Compound  Space group  Functional  Average volume per atom [Å^3/atom]  expt.
MgScPd6  P4/mmm  HSEsol  15  -
tetragonal CaPtIn6  P4/mmm, no. 123  optPBE-vdW  27  -
monoclinic Hf3TiZr8N4  C2/m, no. 12  r²SCAN  18  -
TaNiGa  P-62m  r²SCAN  14  -
orthorhombic NbRh  Pmma, no. 51  SevenNet-l3i5 (machine-learned potential)  16  volume = 15.25 Å³/atom (diffraction)
BaWFeP2  I-4m2  vdW-DF2  21  -
orthorhombic NbNiSi  Pnma, no. 62  SevenNet-0 (machine-learned potential)  14  -
orthorhombic RuCo2Rh3Al6  Pmm2, no. 25  GGA-PBEsol  13  -
LaHCl2  Cmcm  r²SCAN+D3(BJ)  23  -
orthorhombic TiNbAl3Pt3  Pmm2, no. 25  r²SCAN  15  -
tetragonal YZr2Zn  P4mm, no. 99  PET-OMat-S (machine-learned potential)  23  -
CoCuInBi  Pmn21  r²SCAN  18  -
Pd2Ni2Zn3  R-3m  r²SCAN  13  -
triclinic BTeS  P-1, no. 2  rVV10  26  -
orthorhombic TaWS4  Pmmn, no. 59  r²SCAN+D3(BJ)+SOC  19  -
hexagonal LaRuIn  P-62m, no. 189  r²SCAN  23  -
tetragonal BeAg2SnS4  I-4, no. 82  GGA-PBEsol  21  -
monoclinic CsK2NaAu2As2  Pm, no. 6  r²SCAN  30  -
1T-TiSSe  -  rev-vdW-DF2  20  -
rhombohedral LuScC3N6  R3, no. 146  HSE  15  -
monoclinic BaCoTaO5  C2/c, no. 15  HSE  14  -
monoclinic K4ZnCdPbSn  Cm, no. 8  PET-OMAD-S (machine-learned potential)  36  -
orthorhombic La3Co  Pnma, no. 62  SevenNet-0 (machine-learned potential)  30  -
cubic Mo4Cr3WMn4Al4  P-43m, no. 215  SevenNet-0 (machine-learned potential)  14  -